Calculated properties

At the r2SCAN+rVV10 level, MgPd3O6 (space group Cmmm, orthorhombic) shows a V/N of 10.9 A^3/atom.
At the r2SCAN+rVV10 level, Sb2Te2S (space group R-3m, rhombohedral) shows a V/N of 30.0 A^3/atom.
According to hybrid DFT (HSE06), NaLuO2 (space group R-3m, rhombohedral) has a V/N of 13.2 A^3/atom.
At the DFT (r2SCAN) level, CaAlB3O7 (space group Pc) shows a V/N of 9.1 A^3/atom. Measurements on CaAlB3O7 (Cmme) find a volume of 8.51 Å³/atom (diffraction).
At the r2SCAN+rVV10 level, Pb3Rh2Se3 (space group R-3) shows a V/N of 24.3 A^3/atom.
At the r2SCAN+U level, barium tungstate-II shows a V/N of 14.9 A^3/atom.
According to DFT (r2SCAN), LaPtSb (space group P63mc, hexagonal) has a V/N of 25.5 A^3/atom.
According to DFT (r2SCAN), NbSiB (space group Cmcm) has a V/N of 11.8 A^3/atom.
At the DFT (r2SCAN) level, Cu3Mo3AsS3 (space group R-3, rhombohedral) shows a V/N of 15.4 A^3/atom.
According to r2SCAN+U, VP2O7 (space group Fdd2, orthorhombic) has a V/N of 12.8 A^3/atom. Experiment gives VP2O7 (P21) a volume of 12.38 Å³/atom (diffraction).
At the DFT (r2SCAN) level, CaRuO3 (space group Pnma) shows a V/N of 11.3 A^3/atom. When it is measured, the volume is 11.29 Å³/atom (diffraction).
According to DFT (r2SCAN), orthorhombic perovskite bismuth indate (space group Pna21, orthorhombic) has a V/N of 14.2 A^3/atom. Experiment gives BiInO3 (Pna21) a volume of 13.99 Å³/atom (diffraction).
At the HSE06+D3 level, Cs2PbO3 (space group Cmcm) shows a V/N of 21.6 A^3/atom.
At the DFT-PBEsol level, Ti5Cd2C3 (space group R-3m, rhombohedral) shows a V/N of 13.6 A^3/atom.
According to DFT (r2SCAN), KFe2Te2 (space group Cmmm, orthorhombic) has a V/N of 26.4 A^3/atom.
According to DFT (r2SCAN), CuBe2BS4 (space group P-42m) has a V/N of 14.3 A^3/atom.